Computed values

At the r2SCAN level, the strontium copper telluride SrCu5Te6 [C2/m, #12] shows a volume of 25.4 Å³/atom.
At the r2SCAN level, the Pd-Au-Sn compound PdAu2Sn4 [R-3m, #166] shows a lattice constant a of 4.435 Å, a lattice constant c of 28.35 Å, a density of 10.06 g/cm³ and a mean distance to the nearest neighbour of 2.768 Å.
According to WC, TiAu2Ga [P4/mmm] has a density of states within about 0.2 eV of the Fermi level of 0.662 states/eV per atom, a mean Fermi velocity of 4.815 10⁵ m/s, a spin polarisation near the Fermi level of 1.87 % and a largest spin moment on one atom of 0.533 μB.
At the PBEsol+SOC level, the uranium iron silicide UFe4Si4 [I4/m, #87] (remark: not the ground state; doubtful) shows a magnetic moment of 0.14 μB/atom.
According to PBEsol, Cs2SO3 [P-3m1, #164] has a bulk modulus of 24 GPa.
According to PBEsol, the Rh-In-Sn compound Rh2In2Sn [P-3m1, #164] has an elastic constant C33 of 226.7 GPa, an elastic constant C44 of 53.82 GPa, a Poisson's ratio (Hill average) of 0.324, a longitudinal speed of sound in a polycrystal of 4.641 km/s, a transverse speed of sound in a polycrystal of 2.366 km/s and an elastic Debye temperature of 296.6 K.
At the r2SCAN level, Pb4CdS3Se2 [I4mm] shows a calculated band gap of 0.51 eV.
According to HSE06, Mo2As2P [Amm2] (remark: doubtful: it includes the strain energy of another functional's geometry) has an energy relative to the Imm2 order with 30% unlike pairs of -71.41 meV/atom.
At the PBEsol level, the indium aluminum sulfide InAlS3 [R3c, #161] (+1% biaxial strain in the (0001) plane) (remark: without LO-TO splitting) shows a highest zone-center phonon of 358 cm-1.
Experiment gives unstrained Ca3V2O8 (R3c) an optical gap of 3.5 eV (fundamental absorption boundary, optical absorption). According to r2SCAN, the calcium vanadium oxide Ca3V2O8 [C2/m, #12] (-1.5% uniaxial strain along [010]) has a calculated band gap of 3.83 eV.
At the BEEF-vdW level, the Ru-Rh-Ni compound Ru4RhNi [P3m1, #156] (at 5 GPa) shows a density of states within about 0.2 eV of the Fermi level of 1.096 states/eV per atom.
At the HSE06 level, VAu3 [Pm-3m] (spins up-up-down-down) shows a magnetic moment of 0.00 μB/atom.
At the PBEsol level, the gold indium antimonide Au5In2Sb2 [P-3m1, #164] shows a formation energy of -0.06 eV/atom.
At the MACE-MPA-0 (machine-learned potential) level, LiAgIn2Se4 [I-4] shows a volume of 28.0 Å³/atom.
According to SOGGA, the scandium gallium antimonide Sc2GaSb [Cmcm, #63] (-1.2% uniaxial strain along [001]) has a density of states within about 0.2 eV of the Fermi level of 0.514 states/eV per atom.
At the r2SCAN level, Ge3Si4C3 [R3m, #160] (+4.5% uniaxial strain along [11-20]) shows a mean transverse strain of -0.750 %.
In experiments on unstrained Cu2CdGeSe4 (I-42m), the band gap is 1.29 eV (300 K). At the r2SCAN0 level, tetragonal Cu2CdGeSe4 (-3% biaxial strain in the (100) plane) shows a calculated band gap of 1.71 eV.
At the vdW-DF2 level, the copper gold gallium selenide Cu2AuGaSe4 [I-42m, #121] (+2% biaxial strain in the (100) plane, other dimensions held) (remark: doubtful: the average over energy may be far from the value at the Fermi level itself, and can even change the other way) shows a density of states within about 0.2 eV of the Fermi level of 0.654 states/eV per atom.
At the r2SCAN+SOC level, the Mg-Sn compound MgSn3 [P4/mmm, #123] shows a density of states within about 0.4 eV of the Fermi level of 0.448 states/eV per atom.
According to PBEsol, Ca2ZnNSb [P21/m, #11] (on the lattice of Sr2ZnNSb) has a mean distance to the nearest neighbour of 2.277 Å and a mean distance from the Ca site to its first shell of neighbours of 2.609 Å.
At the HSEsol level, C14H12N2S4 [P-1, #2] shows a calculated band gap of 1.59 eV.
At the MACE-MPA-0 (machine-learned potential) level, HgAl4P4Te [R3m, #160] shows a shear modulus (Hill average) of 22.37 GPa, a Young's modulus (Hill average) of 61.37 GPa, an elastic constant C11 of 121.1 GPa, an elastic constant C12 of 57.63 GPa, an elastic constant C13 of 54.66 GPa and an elastic constant C33 of 144.5 GPa.
At the MACE-MPA-0 (machine-learned potential) level, the potassium bromide KBr3 [R-3m, #166] shows an elastic constant C11 of 12.72 GPa, an elastic constant C12 of 7.43 GPa, an elastic constant C13 of 8.61 GPa, an elastic constant C33 of 20.59 GPa and an elastic constant C44 of -0.66 GPa.
Experiment gives CaC4O4 (I41/amd) a = 6.878, c = 10.201 Å (SrADC type, tetragonal, 300 K, X-ray diffraction). At the HSE06 level, CaC4O4 [I41/amd] shows a lattice constant a of 6.936 Å, a lattice constant c of 10.24 Å, a density of 2.050 g/cm³, a mean distance to the nearest neighbour of 1.367 Å, a shortest distance from C to its first shell of neighbours of 1.203 Å and a longest distance from C to its first shell of neighbours of 1.254 Å.
At the HSE06 level, Cd5SnS5Se [Pm, #6] (on the lattice of Pb5SnS5Se) shows a calculated smallest direct gap of 1.793 eV.
According to LDA, Ag3InP2O8 [C2/m, #12] (+3% biaxial strain in the (001) plane, other dimensions held) has an electron effective mass of 0.43 m_e.
At the LDA (VWN) level, Sr2Ca2AsBiO [I4mm, #107] shows a calculated band gap of 0.86 eV.
At the r2SCAN level, the cobalt nickel germanide CoNi5Ge3 [Amm2, #38] shows a density of states within about 0.2 eV of the Fermi level of 0.413 states/eV per atom, a spin polarisation near the Fermi level of -14.60 % and a largest spin moment on one atom of 1.327 μB.
According to PET-OMat-S (machine-learned potential), the iron niobium oxide FeNbO3 [R-3c, #167] (remark: without LO-TO splitting) has a highest zone-center phonon of 613 cm-1.
At the PBEsol level, GaB4AsSb4 [Cm, #8] shows a formation energy of 0.32 eV/atom.
According to HSE12s, Cr2Os [Fd-3m] has a calculated band gap of 0.00 eV.
At the vdW-DF-C09 level, CaPtS3 [P63/mmc] (remark: doubtful: it includes the strain energy of another functional's geometry) shows a formation energy of -0.96 eV/atom.